Calculated properties

At the DFT-r2SCAN level, LuIr2Be2 [I4/mmm] shows a volume per atom of 15 Å^3/atom. At the DFT-r2SCAN level, RuLi4Si [P4/nmm, No. 129] shows a volume per atom of 16 Å^3/atom. At the DFT-r2SCAN level, RaGeO3 [P63/mmc] shows a volume per atom of 15 Å^3/atom. According to DFT-r2SCAN, shandite-type In2Ni3Se2 has a volume per atom of 17 Å^3/atom. According to DFT-r2SCAN, Sc8O [P-3m1, No. 164] has a volume per atom of 22 Å^3/atom. At the r²SCAN+U level, Cu2SrO4 [Fmmm, No. 69] shows a volume per atom of 14 Å^3/atom. At the r²SCAN+rVV10 level, ordered KMg2BiTe0.5Se0.5 [P21, No. 4] shows a volume per atom of 32 Å^3/atom. At the r²SCAN+U level, V6B14O25NI [R3] shows a volume per atom of 10 Å^3/atom. At the r²SCAN+rVV10 level, Ga2HgS2 [R-3m, No. 166] shows a volume per atom of 24 Å^3/atom. According to r²SCAN+U, TcCuO4 [Cmcm, No. 63] has a volume per atom of 13 Å^3/atom. According to DFT-r2SCAN, ordered Zr1.5Ti0.5BeB3 [P6/mmm, No. 191] has a volume per atom of 11 Å^3/atom. According to DFT-r2SCAN, Al3PtO6H2 [P-3m1, No. 164] has a volume per atom of 9 Å^3/atom. According to DFT-r2SCAN, TiAlSbO6 [P42nm, No. 102] has a volume per atom of 10 Å^3/atom. At the DFT-HSE06 level, ZnPt2O5 [Pnma] shows a volume per atom of 12 Å^3/atom. At the DFT-r2SCAN level, Re3W [P63/mmc, No. 194] shows a volume per atom of 15 Å^3/atom. When BiBaO2I (Cmcm) is measured, the volume is 24.69 Å³/atom (diffraction). At the HSE06+D3 level, BiBaO2I [I41/amd, No. 141] shows a volume per atom of 24 Å^3/atom. According to r²SCAN+rVV10, Cu2AuTaTe4 [P-3m1] has a volume per atom of 24 Å^3/atom. According to DFT-r2SCAN, BiY2O2 [I4/mmm, No. 139] has a volume per atom of 20 Å^3/atom. Experimentally, ReO2 (Pbcn) has a volume of 10.41 Å³/atom (diffraction). According to DFT-PBEsol, orthorhombic rhenium dioxide has a volume per atom of 10 Å^3/atom. According to r²SCANh, La3SiN4F [Pnma, No. 62] has a volume per atom of 15 Å^3/atom. At the DFT-HSE06 level, GeSiB7As7 [Pmm2, No. 25] shows a volume per atom of 14 Å^3/atom. According to DFT-r2SCAN, ordered Cd0.25Zn0.75Sb2 [C2, No. 5] has a volume per atom of 32 Å^3/atom. At the r²SCAN+U level, bismuth nickelate [Pnma, No. 62] shows a volume per atom of 12 Å^3/atom. According to r²SCAN+rVV10, niobium dioxide bromide [Pnma, No. 62] has a volume per atom of 17 Å^3/atom. According to r²SCAN+U, Ti3Ni5O12 [R3, No. 146] has a volume per atom of 10 Å^3/atom. According to DFT-r2SCAN, WAl2CN2 [R3m, No. 160] has a volume per atom of 10 Å^3/atom. Experimentally, V2Mn2BaO8 (I41/acd) has a volume of 13.03 Å³/atom (diffraction). At the r²SCAN+U level, V2Mn2BaO8 [R-3, No. 148] shows a volume per atom of 13 Å^3/atom. At the r²SCAN+D4 level, NbZrTe [P4/nmm, No. 129] shows a volume per atom of 24 Å^3/atom. At the r²SCAN+rVV10 level, HfIn6S8 [Fm-3m, No. 225] shows a volume per atom of 23 Å^3/atom. At the DFT-r2SCAN level, VNb3TiLa4O15 [C2/m, No. 12] shows a volume per atom of 13 Å^3/atom. As measured, V2O5 (C2/m) has a volume of 12.42 Å³/atom (diffraction). At the r²SCAN+U level, vanadia [C2/m, No. 12] shows a volume per atom of 13 Å^3/atom. At the DFT-r2SCAN level, Pd2Ba3S [Pmmn, No. 59] shows a volume per atom of 32 Å^3/atom.